First-principles data

According to DFT-LDA, CdMg$_4$S$_4$Se (I$\bar{4}$m2) has a calculated E$_g$ (direct) of 2.284 eV.

At the HSE06 hybrid DFT level, AgH$_3$N$_3$C$_3$O$_3$Cl (R3m) shows a calculated E$_g$ (direct) of 5.691 eV.

According to GGA-PBEsol, CdAlAsSe (R3m) ((0001) in-plane biaxial strain of -2%) has a calculated E$_g$ (direct) of 0.965 eV.

According to MGGAC, MgZn$_4$Se$_2$Te$_3$ (I$\bar{4}$m2) ([001] axis strained uniaxially by +2.4%) has a calculated E$_g$ (direct) of 2.413 eV.

According to DSH, Cl$_3$F (Cmc2$_1$) (under an applied pressure of 8 GPa) has a calculated E$_g$ (direct) of 5.311 eV.

At the DD-RSH-CAM level, Cs$_2$SeF$_2$Cl$_4$ (I4/mmm) ([110] axis strained uniaxially by +0.75%) shows a calculated E$_g$ (direct) of 5.220 eV.

According to r2SCAN+D3(BJ), Ga$_2$Al$_2$As$_3$Sb (Cmm2) ([010] axis strained uniaxially by +1%) has a calculated E$_g$ (direct) of 0.816 eV.

According to HSE06 hybrid DFT, SrLa$_2$TiO$_6$ (R$\bar{3}$) (fixed CaLa$_2$TiO$_6$ cell) has a calculated E$_g$ (direct) of 5.236 eV.

According to HSE06 hybrid DFT, Na2Au2Se3S (Amm2) has a calculated E$_g$ (direct) of 1.645 eV and a directional harmonic mean hole mass ⟨1/m$_h$*⟩⁻¹ of 0.815 m₀.

According to r2SCANh, hexagonal BaNiO3 (#186) (+1% biaxial strain in the (0001) plane) has a calculated E$_g$ (direct) of 2.796 eV.

According to PBE0@PBE, LuTlS2 (R-3m) has a calculated E$_g$ (direct) of 3.850 eV.

At the HSEsol level, pyrochlore lutetium titanate (under an applied pressure of 3 GPa) shows a calculated E$_g$ (direct) of 4.308 eV.

At the M06-SX level, PbHg$_4$SeTe$_4$ (R3m) (fixed CdHg$_4$SeTe$_4$ cell) shows a calculated E$_g$ (direct) of 0.568 eV.

At the evGW0@r2SCAN level, SrCa2PbTeSe3 (Pm) shows a calculated E$_g$ (direct) of 3.347 eV.

According to DFT-LDA, Li$_5$NBr$_2$ (Immm) has a calculated E$_g$ (direct) of 2.519 eV.

At the HSE06+D3(BJ) level, SnBrI$_3$ (P2$_1$) (under an applied pressure of 4 GPa) (remark: doubtful) shows a calculated E$_g$ (direct) of 2.127 eV.

At the DD-r2SCANH level, ordered Ba$_{0.5}$Ca$_{0.5}$S (R$\bar{3}$m) shows a calculated E$_g$ (direct) of 4.288 eV.

At the evGW0@r2SCAN level, Ag$_3$NbSe$_2$Te$_2$ (Cmm2) shows a calculated E$_g$ (direct) of 2.709 eV.

At the DD-r2SCANH level, Pb3Ge2Se2Te3 (R3m) shows a calculated E$_g$ (direct) of 1.094 eV.

According to HSE06+D3(BJ), phosphorus trifluoride (PF$_3$) (Ama2) has a calculated E$_g$ (direct) of 7.465 eV.

At the HSEsol level, BiN$_2$F$_5$ (Immm) shows a calculated E$_g$ (direct) of 4.584 eV.

At the HSE06 hybrid DFT level, monoclinic Cd2MgSeSTe (Cm) (+2% biaxial strain in the (001) plane) shows a calculated E$_g$ (direct) of 1.946 eV, an E(ε) − E(0) of 4.165 meV per atom and a mean biaxial stress (tension positive) of 1.150 GPa.

At the HSEsol level, AgTeO3 (P21/m) shows a calculated E$_g$ (direct) of 3.048 eV.

According to r2SCAN meta-GGA, CsK$_2$TlCl$_4$ (P2/m) has a calculated E$_g$ (direct) of 4.568 eV.

According to DD-r2SCANH+SOC, YSc$_3$InN$_5$ (Imm2) has a calculated E$_g$ (direct) of 1.834 eV.

According to r2SCAN+SOC, tetragonal lead(II) oxide has a calculated E$_g$ (direct) of 2.563 eV. As measured, it has a smallest direct gap of 2.84 eV (300 K, optical absorption).

According to HSE06 hybrid DFT, InAlPSb (Pmm2) (fixed InAlAsSb cell) has a calculated E$_g$ (direct) of 0.758 eV.

According to B3LYP, sulfur dioxide (SO$_2$) (P2$_1$2$_1$2$_1$) (under an applied pressure of 4 GPa) has a calculated E$_g$ (direct) of 4.276 eV.

According to DFT-LDA, CNH$_6$F (R3m) has a calculated E$_g$ (direct) of 6.491 eV.

According to B3LYP, Ruddlesden-Popper Ba2ZrO4 (I4/mmm) (at 6 GPa) has a calculated E$_g$ (direct) of 5.207 eV.

According to HSE06 hybrid DFT, Ga$_4$Al$_2$P$_5$Sb (P3m1) (fixed Ga$_4$Al$_2$As$_5$Sb cell) has a calculated E$_g$ (direct) of 0.359 eV.

At the GGA-PBEsol level, ordered CdS$_{0.25}$Se$_{0.75}$ (P$\bar{4}$3m) shows a calculated E$_g$ (direct) of 0.579 eV.